First-principles data

compound  symmetry  system  theory  remark  result  experiment
Ga2LiRbS4  I-4  +3% biaxial strain in (100), no Poisson relaxation  PBEsol  -  elastic strain energy 8.964 meV/atom; mean in-plane stress σ∥ (positive = tensile) 1.934 GPa  -
VScO2Cl2  Pmm2  -  MS1  -  calculated E_gap 0.90 eV  -
CaAg3B  P-6m2  -  r2SCAN  -  product of resistivity and electron mean free path along the c direction 8.127 10⁻¹⁶ Ω m²  -
PdNiLaAs2  F222  -  PET-OMat-S (machine-learned potential)  -  volume per atom 18.8 Å³/atom  -
Zn4S2SeTe  I-4  -  PET-MAD-S 1.6 (machine-learned potential)  without LO-TO splitting  highest-frequency Γ mode without LO–TO splitting 300 cm-1  -
BaTiNb2O8  P-3m1  -1.5% uniaxial strain along [11-20]  PBEsol  -  calculated E_gap 2.96 eV  -
B3Al2P4As  R3m  -  vdW-DF3-opt1  -  DOS within ~0.2 eV of EF 0.095 states/eV per atom  -
Nb3Pt4  I4/mmm  -  MACE-MPA-0 (machine-learned potential)  -  bulk elastic modulus 197 GPa  -
AlGa3SbAs3  Pm  -  r2SCAN  -  mh* (harmonic average over directions) 0.150 m_0; maximum zone-centre vibrational frequency of the computational cell 339.2 cm-1; ΔH_mix relative to Ga3AlAs4 (Pm) and Ga3AlSb4 (Pm) 16.50 meV/atom  -
YLa3Ba3O9  R3  -  PBEsol  -  average electron effective mass 0.53 m_0  -
copper(I) oxide  Pn-3m  [110] axis strained uniaxially by -1.5%  PET-OMat-S (machine-learned potential)  -  volume per atom 13.1 Å³/atom  unstrained Cu2O (Pn-3m): volume = 12.97 Å³/atom (diffraction)
HgCd3Te4  Amm2  -  Stillinger-Weber (force field)  -  volume per atom 36.7 Å³/atom  -
Au2RhY  P4/mmm  -  PBEsol  -  DOS within ~0.2 eV of EF 0.141 states/eV per atom; Voigt–Reuss–Hill shear modulus 51.28 GPa; Young's modulus (Voigt–Reuss–Hill average) 138.3 GPa; C11 220.7 GPa; C12 102.0 GPa; C13 129.6 GPa  -
PdCuO2  C2/m  on the lattice of PdAgO2  vdW-DF-cx  -  DOS within ~0.2 eV of EF 0.298 states/eV per atom  -
Lu4SnC2Sb  P-6m2  -  HSE06  -  bulk elastic modulus 94 GPa  -
ZnMoO4  P2/c  -1.5% biaxial strain in the (100) plane  r2SCAN  -  elastic strain energy 3.789 meV/atom; mean in-plane stress σ∥ (positive = tensile) -3.781 GPa  -
GaIn3P3As  Pm  biaxial ε∥ = -1.5%, (001) plane  HSE06  without LO-TO splitting  highest-frequency Γ mode without LO–TO splitting 358 cm-1  -
ZrY2N3  P-3m1  -  PBEsol  -  E_f -1.90 eV per atom  -
NbMoAl6  P4/mmm  -  SOGGA  -  E_f -0.34 eV per atom  -
GaNiBa  P63/mmc  -  r2SCAN  -  volume per atom 25.2 Å³/atom  -
Sc2Cu2SeSTe2  C2  -  r2SCAN  -  density ρ 5.483 g/cc; mean nearest-neighbour (NN) spacing 2.441 Å; lattice constant a 13.61 Å; b-axis lattice constant 4.227 Å; c 6.396 Å; angle β between the conventional lattice vectors a and c 106.3 °  -
La4SiSeS2  P2/m  -  PBEsol  -  electrical resistivity at 300 K 26.9 uOhm cm  -
Ti2BC  Amm2  -  PET-MAD-S 1.6 (machine-learned potential)  -  lowest zone-centre optic mode frequency (negative when imaginary) 307.4 cm-1  -
AlInCuLiS4  I-4  -  HSE06  -  density ρ 3.442 g/cc; mean nearest-neighbour (NN) spacing 2.320 Å; lattice constant a 5.485 Å; c 10.92 Å; mean interatomic distance between sulfur and its 4 nearest neighbouring atoms 2.374 Å  -
Ca4SbAs  P4/mmm  -  PBEsol  -  bulk resistivity × MFP, basal plane 26.19 10⁻¹⁶ Ω m²; product of resistivity and electron mean free path along the c direction 25.73 10⁻¹⁶ Ω m²; Poisson's ratio (Hill) 0.262; longitudinal sound speed in the polycrystalline material 4.568 km/s; polycrystalline transverse sound velocity 2.595 km/s; Debye temperature derived from elastic moduli 276.4 K  -
MoTiSeTe3  P3m1  -  r2SCAN  -  DOS within ~0.2 eV of EF 0.216 states/eV per atom  -
Hg3BeTe4  I-42m  -  PBEsol  -  lowest zone-centre optic mode frequency (negative when imaginary) 24.50 cm-1  -
AgRhSe2  R-3m  -  SCAN  -  calculated E_gap 0.00 eV  -
Cu2HfS3  P21/m  -  r2SCAN  -  calculated Eg^dir 0.810 eV  -
AuSeCl  P-1  -  rVV10  -  lowest zone-centre optic mode frequency (negative when imaginary) 46.13 cm-1  -
Cs2Y2S3Te  P3m1  -4.5% biaxial strain in the (0001) plane, other dimensions held  rev-vdW-DF2  -  calculated Eg^dir 1.176 eV  -
Hg2Pb3Se3Te2  Cm  -  PBEsol  -  lowest zone-centre optic mode frequency (negative when imaginary) 15.69 cm-1  -